crystal; symmetry; system; method; remark; volume per atom [A^3/atom]; expt.
CdZnTe2; P-4m2, No. 115; -; DFT (r2SCAN); -; 31.8; -
ZrTa6C7; R-3m, No. 166; (0001)-plane biaxial strain: +1.5%; PET-OMat-S (machine-learned potential); -; 11.7; -
AgCuNiSn; F-43m; -; DFT (PBE); -; 15.6; -
CdZnS2; P3m1, No. 156; P3m1 ordering, 25% unlike pairs; DFT (LDA); -; 21.6; -
ZnIn2SnO6; P-6m2, No. 187; 5 GPa; DFT (r2SCAN); -; 12.4; -
SbNb2AsO10; Pm, No. 6; (001)-plane biaxial strain: +1.2%; DFT (r2SCAN); -; 13.2; -
ZrOs2; P63/mmc, No. 194; -; DFT (PBEsol); -; 16.5; volume = 16.57 Å³/atom (diffraction)
CsCl-type ScCd; -; -; DFT (LDA); -; 20.2; -
Ba3HfTi2O9; Cmmm; -; MACE-MPA-0 (machine-learned potential); -; 13.7; -
PdAu4; C2/m, No. 12; -; EAM (force field); -; 16.5; -
Li8SiO6; P63cm, No. 185; -; MACE-MPA-0+D3(BJ) (machine-learned potential); -; 8.9; volume = 9.03 Å³/atom (diffraction)
Sc3In2AlN6; C2/m, No. 12; (001)-plane biaxial strain: -2.4%; MACE-MPA-0+D3(BJ) (machine-learned potential); -; 10.9; -
alpha-BeSO4; -; -; DFT (PBEsol); -; 11.9; volume = 11.59 Å³/atom (diffraction)
WMoSe2Te2; P3m1, No. 156; -0.8% [1-100] uniaxial strain; PBE+D3(BJ); -; 21.8; -
zinc-blende SiGe; -; -; DFT (PBE); -; 22.1; -
Ti3VSi8; Amm2; -1.6% biaxial strain in the (001) plane; DFT (LDA); -; 13.1; -
NaIn; R-3m, No. 166; -; PBE+D3(BJ); -; 26.4; NaIn (Fd-3m): volume = 24.63 Å³/atom (diffraction)
In2Ga2SSe3; P3m1, No. 156; (0001)-plane biaxial strain: +2.4%; vdW-DF; -; 31.2; -
MgZnO2; P3m1, No. 156; -; vdW-DF-C09; -; 12.0; -
orthorhombic ZnSiN2; Pna21; +2% biaxial strain in the (010) plane; DFT (PBE); -; 10.9; -
Pd6ZnBBi; P-6, No. 174; -; DFT (PBEsol); -; 14.7; -
BaPt5; P6/mmm; -; DFT (PBE); -; 19.7; -
GdAlO3 perovskite; -; -; PBE+U; -; 10.7; volume = 10.38 Å³/atom (295 K, diffraction)
NiTi austenite; -; -; PET-OMat-S (machine-learned potential); -; 13.6; NiTi (P21/m): volume = 13.64 Å³/atom (diffraction)
SmLaRh2Ni2; Imm2; -; PET-OMat-S (machine-learned potential); -; 17.4; -
cubic perovskite SrTaO3; -; -; SevenNet-0 (machine-learned potential); -; 13.5; -
CoCu2; I4/mmm, No. 139; -; EAM (force field); -; 11.6; -
LaSc4InN6; C2/m, No. 12; -; PET-OMAD-S (machine-learned potential); -; 12.6; -
SnGe3Se2Te2; C2/m; -; DFT (PBEsol); -; 24.7; -
NaCo5O3F5; Cm, No. 8; +1.5% [010] uniaxial strain; DFT (PBE); not the ground state; 11.8; -
WZ AlAs; -; +1.5% [1-100] uniaxial strain; DFT (PBE); -; 23.8; unstrained AlAs (F-43m): volume = 22.67 Å³/atom (diffraction)
sapphire (Al2O3); -; -; SevenNet-0 (machine-learned potential); -; 8.8; volume = 8.50 Å³/atom (diffraction)